## Eu2NdPt9 in R-3m, rhombohedral
PBE+U results
cell volume per atom: 19.4 Å³/atom

## Nb3Al3C5 in P63/mmc, hexagonal
PET-MAD-S 1.6 (machine-learned potential) results
cell volume per atom: 11.3 Å³/atom

## Ti3VO8 in Cmmm, orthorhombic, +2.4% (100) biaxial strain
PBEsol results
cell volume per atom: 10.6 Å³/atom

## HfTi5N6 in P2/m, -3.6% biaxial strain in the (001) plane
PBEsol results
cell volume per atom: 9.3 Å³/atom

## zinc-blende InP in F-43m, cubic
SCAN results
cell volume per atom: 25.5 Å³/atom
experiment: volume = 25.03 Å³/atom (diffraction)

## body-centered cubic Nb
WC results
cell volume per atom: 17.6 Å³/atom
experiment: volume = 18.07 Å³/atom (diffraction)

## zinc-blende SiC, +1% (001) biaxial strain
PBEsol results
cell volume per atom: 10.5 Å³/atom
experiment: unstrained SiC (F-43m): volume = 10.35 Å³/atom (diffraction)

## FePtNi2 in Pmmm, orthorhombic, -1.2% (001) biaxial strain
PET-OMat-S (machine-learned potential) results
cell volume per atom: 12.2 Å³/atom

## ScAlN2 in R-3m, rhombohedral
MACE-MPA-0 (machine-learned potential) results
cell volume per atom: 10.0 Å³/atom

## YCu in Pm-3m
PBE results
cell volume per atom: 21.2 Å³/atom

## HfVRuN3 in P3m1, at 4.5 GPa
PBE results
remark: doubtful: the cell's symmetry or starting geometry may have kept it from a lower structure
cell volume per atom: 10.0 Å³/atom

## ε-TiH2 in I4/mmm, +0.5% biaxial strain in the (110) plane
PET-OMat-S (machine-learned potential) results
cell volume per atom: 7.2 Å³/atom
experiment: unstrained TiH2 (I4/mmm): volume = 7.25 Å³/atom (diffraction)